DFT results

Formula; Symmetry; System; Method; Remark; Result; measured
rock-salt vanadium monoxide; Fm-3m, cubic; Mo on the vanadium site, 1 in 16; r²SCAN; -; "electronic density of states near the Fermi level (within about 0.4 eV) 0.117 states/eV per atom; spin polarisation near the Fermi level -52.02 %; net spin magnetization integrated over the cell 0.994 Bohr magnetons; largest single-site spin moment (m_max) 2.433 Bohr magnetons"; -
cubic Laves phase CaPd₂; -; Hf on the Ca site, 12.5% Hf; GGA-PBE; -; electronic density of states near the Fermi level (within about 0.4 eV) 0.557 states/eV per atom; -
hcp Au; P63/mmc; (0001) surface, 7.3 Å film; r²SCAN; -; vacuum work function 5.3 eV; Au (phase not stated): work function 5.1 eV (measured in UHV)
InAl2P3; P3m1; neutral Al vacancy (site 2 of 2), 24-atom cell, from the pure elements; GGA-PBE; -; E_f 4.7 eV; -
(11-20)-oriented CoCuSn surface; P6₃/mmc, hexagonal; 8.5 Å film; GGA-PBEsol; -; "average nearest-neighbor distance ⟨dNN⟩ 2.535 angstrom; vertical distance between the film's topmost and bottommost nuclei 7.168 angstrom; minimum nearest-neighbour distance 2.453 angstrom"; -
BaSrZrTiO6; Pmmm; -; GGA-PBE; -; average bond length from Sr to its 12 closest atoms 2.883 angstrom; -
HfSnSe4; P2/m; sheet, 2 layers; PBE+D3(BJ); -; "average nearest-neighbor distance ⟨dNN⟩ 2.686 angstrom; distance between the outermost atomic planes 9.325 angstrom; mean interlayer distance 6.128 angstrom"; -
rock-salt YSe; Fm-3m; -; LDA; -; volume 23 Å^3/atom; volume 23.76 Å³/atom (diffraction)
(11-20)-oriented Ba₂PtAuAs₂ surface; P-6m2, hexagonal; 4.4 Å film; GGA-PBEsol; -; γ_surf 0.7 J/m²; -
ordered LuAl₀.₅Ga₀.₅B₄; Amm2, orthorhombic; neutral Ga antisite on the Lu site, 24-atom cell; r²SCAN; -; electronic density of states near the Fermi level (within about 0.4 eV) 0.149 states/eV per atom; -
(0001)-oriented ScInO₃ surface; R-3, rhombohedral; 14.2 Å film; LDA; -; electron affinity χ 3.5 eV; -
(11-20)-oriented ordered Mg₀.₂Zn₀.₈S surface; R3m, rhombohedral; 5.8 Å film; GGA-PBE; -; electron affinity χ 3.5 eV; -
HfNF; Pmn21; (100) surface, 6.6 Å film; GGA-PBE; -; electron affinity χ 2.7 eV; -
MoReS₂Te₂; Imm2, orthorhombic; neutral S antisite on the Mo site, 24-atom cell; GGA-PBE; -; electronic density of states near the Fermi level (within about 0.4 eV) 0.413 states/eV per atom; -
(11-20)-oriented wurtzite indium nitride surface; -; 5.4 Å film; PW91; -; electron affinity χ 4.9 eV; InN (P63mc): electron affinity 5.8 eV (approximate value)
(110)-oriented zinc-blende Sn₀.₅Ge₀.₅ surface; -; 6.5 Å film, hydrogen-capped; GGA-PBEsol; -; "film thickness t between the outermost non-hydrogen atom centers 4.242 angstrom; closest contact distance among atoms other than hydrogen 2.621 angstrom"; -
tin; -; (110)-oriented film, about 10 Å thick, with Ge for the outermost Sn; GGA-PBE; -; vacuum work function 4.5 eV; -
AgAuCu₂In₈; P422, tetragonal; -; GGA-PBE; -; electronic density of states near the Fermi level (within about 0.4 eV) 0.358 states/eV per atom; -
ordered Mg₀.₅Zn₀.₅O; P3m1, trigonal; Ga on the Zn site, 1 in 9; r²SCAN; -; "calculated largest energy gap near the Fermi level 2.228 eV; calculated E_LUMO − E_HOMO 0.000 eV"; Mg0.5Zn0.5O (alloy): band gap 4.5 eV (film)
LiAgTaNbTe₆; Cm, monoclinic; -; revPBE; -; calculated band gap Eg 0.0 eV; -
(010)-oriented TiGeO₄ surface; Cmmm, orthorhombic; 13.0 Å film; PET-OMAD-S (machine-learned potential); -; γ_surf 0.9 J/m²; -
ordered Hf₀.₅Ti₀.₅S₂; -; neutral Hf antisite on the Ti site in a sheet, 36-atom cell; GGA-PBE; -; electron affinity χ 5.6 eV; -
(010)-oriented CrB-type YGe surface; -; 16.1 Å film; PW91; -; electronic density of states near the Fermi level (within about 0.2 eV) 0.579 states/eV per atom; -
(010)-oriented ordered Hf₀.₅Ti₀.₅Ge surface; Amm2, orthorhombic; 3.8 Å film; GGA-PBEsol; -; vacuum work function 4.1 eV; -
(100)-oriented ordered Zr₀.₅Ti₀.₅O₂ surface; Pmma, orthorhombic; 7.8 Å film; GGA-PBEsol; -; calculated smallest valence-to-conduction band gap at the same k-point 2.888 eV; bulk Zr0.5Ti0.5O2 (alloy, Pbcn): band gap 3.65 eV (diffuse reflectance at room temperature)
ordered Al₀.₆₂₅Ga₀.₃₇₅Te₀.₅Se₀.₅; -; free-standing 2D crystal; HSE06@PBE; doubtful; electron affinity χ 3.5 eV; -
zinc selenide; P6₄22, hexagonal; neutral native Se interstitial, 24-atom cell, Zn-rich; PET-OMAD-S+D3(BJ) (machine-learned potential); -; E_f 2.8 eV; -
vanadium dioxide(R); -; (001) facet, 7.0 Å film; GGA-PBE; -; total magnetic moment per atom 0.2 μ_B/atom; -
TiSiC2; P3m1; In substituting for Ti (site 3 of 3), 1 in 9; GGA-PBEsol; doubtful; "net spin magnetization integrated over the cell 0.247 Bohr magnetons; largest single-site spin moment (m_max) 0.006 Bohr magnetons"; -
InGaAs2; Cm; (010) surface, 4.1 Å film; GGA-PBEsol; -; calculated smallest valence-to-conduction band gap at the same k-point 1.733 eV; Ga0.5In0.5As (alloy, F-43m): band gap 0.72 eV (polycrystal, 300 K, direct, n = 5e16 to 2.5e18 cm-3, photoconductivity)
(100)-oriented t-zirconium dioxide surface; -; 5.4 Å film; rigid-ion Morse (force field); doubtful; γ_surf 2.5 J/m²; ZrO2 (tetragonal, P42/nmc): mean surface energy 0.9 J/m² (powder, nanostructure, surface enthalpy, nanocrystalline, area from XRD crystallite size, oxide melt solution calorimetry)
ordered Mo₀.₅W₀.₅Si₂; Cmmm, orthorhombic; -; LDA; doubtful: it includes the strain energy of another functional's geometry; formation energy per atom -0.5 eV per atom; -